Calculated properties

| compound | symmetry | experimental value | theory | cell volume per atom [Å³/atom] |
|---|---|---|---|---|
| weberite-type La3NbO7 | #62 | volume = 14.94 Å³/atom (diffraction) | HSE06 | 15.1 |
| tin ditelluride | #164 | - | r²SCAN | 33.4 |